DFT results

* cubic perovskite calcium metastannate (space group Pm-3m, cubic): PET-MAD-S 1.6 (machine-learned potential) compression modulus 165 GPa; vs experiment: CaSnO3 (Pnma): bulk modulus = 163 GPa (high-pressure diffraction)
* NbO6RuSr2 (space group I4/m, tetragonal), ε_[110] = -3%, uniaxial: GGA-PBEsol electronic DOS in a window of about ±0.2 eV centered on the Fermi energy 0.325 states/eV per atom, spin polarization around the Fermi energy -73.86 %, maximum local spin moment 0.747 μ_B, E(ε) − E(0) 11.41 meV atom⁻¹, applied uniaxial stress (σ > 0 for tension) -10.02 GPa
* In2Pt3 (space group P6_3/mmc, hexagonal), -2.25% [0001] uniaxial strain, lateral dimensions fixed: rev-vdW-DF2 (remark: doubtful) electronic DOS in a window of about ±0.4 eV centered on the Fermi energy 0.197 states/eV per atom
* ordered AlAs0.5Sb0.5 (space group R3m, rhombohedral): GGA-PBE calculated Eg 0.48 eV
* Ni4O8SiTi (space group F-43m, cubic), ε_[001] = +1.6%, uniaxial: GGA-PBEsol cell volume per atom 9.7 Å3/atom
* divanadium hydride (V2H) (space group C222, orthorhombic), -2.4% (100) biaxial strain: r²SCAN cell volume per atom 9.5 Å3/atom
* AgAl (space group P-6m2, hexagonal), +2% (0001) biaxial strain, out-of-plane dimension fixed: GGA-PBEsol electronic DOS in a window of about ±0.2 eV centered on the Fermi energy 0.262 states/eV per atom, Fermi velocity averaged over the Fermi surface 9.780 10⁵ m/s, E(ε) − E(0) 8.508 meV atom⁻¹, mean in-plane stress σ∥ (positive = tensile) 3.901 GPa
* Al4NiRu (space group R-3m, rhombohedral): AM05 electronic DOS in a window of about ±0.2 eV centered on the Fermi energy 0.545 states/eV per atom
* F6LiMgMn (space group C2/c, monoclinic): PBE+U E_form -3.22 eV/atom
* CN2Nb2Ti (space group P3m1, trigonal): GGA-PBEsol electronic DOS in a window of about ±0.2 eV centered on the Fermi energy 0.429 states/eV per atom, arithmetic mean of the Voigt and Reuss shear moduli 165.1 GPa, polycrystalline Young's modulus (Hill) 420.8 GPa, elastic stiffness constant C11 522.9 GPa, elastic stiffness constant C12 167.8 GPa, elastic stiffness constant C13 240.7 GPa
* Lu3ScV4O16 (space group C222): r²SCAN net magnetization 0.00 Bohr magnetons per atom
* In2AsSb (space group Pmn21): PET-OMat-S (machine-learned potential) cell volume per atom 33.0 Å3/atom
* MgO3Zn2 (space group P3m1, trigonal), +1.2% (0001) biaxial strain: GGA-PBEsol cell volume per atom 12.0 Å3/atom
* AuNi2 (space group I4/mmm, tetragonal), ferromagnetic (100) sheets with alternating magnetization: LAK maximum local spin moment 0.429 μ_B
* ReSe8TaW2 (space group Pmm2, orthorhombic), ε_[001] = -0.8%, uniaxial: PBE+D3(BJ) electronic DOS in a window of about ±0.4 eV centered on the Fermi energy 0.377 states/eV per atom, spin polarization around the Fermi energy 4.68 %, E(ε) − E(0) 0.552 meV atom⁻¹, applied uniaxial stress (σ > 0 for tension) -1.196 GPa
* La2Ni8GaCu (space group P-6m2): DFT-LDA E_form -0.34 eV/atom